Calculated properties

Formula, Space group, System, Functional, Atomic volume [Å^3/atom], measured
rock-salt ZrN, Fm-3m, -1% biaxial strain in the (001) plane, DFT (PBEsol), 12, unstrained ZrN (Fm-3m): volume = 11.99 Å³/atom (diffraction)
ScInGa2O6, R3, -1.5% biaxial strain in the (0001) plane, DFT-LDA, 10, -
α-BiB3O6, C2, -, DFT (PBE), 12, volume = 11.13 Å³/atom (diffraction)
TiNbO4, I-4m2, -, DFT (PBEsol), 12, -
AgCrSnS4, P2/m, -, PET-OMat-S (machine-learned potential), 21, -
rock-salt GeSe, Fm-3m, -, r2SCAN+rVV10, 22, GeSe (Pnma): volume = 22.57 Å³/atom (diffraction)
SnSiGe2O8, P-1, -0.5% biaxial strain in the (001) plane, DFT (PBE), 10, -
In2O, Pn-3m, -, DFT-LDA, 20, -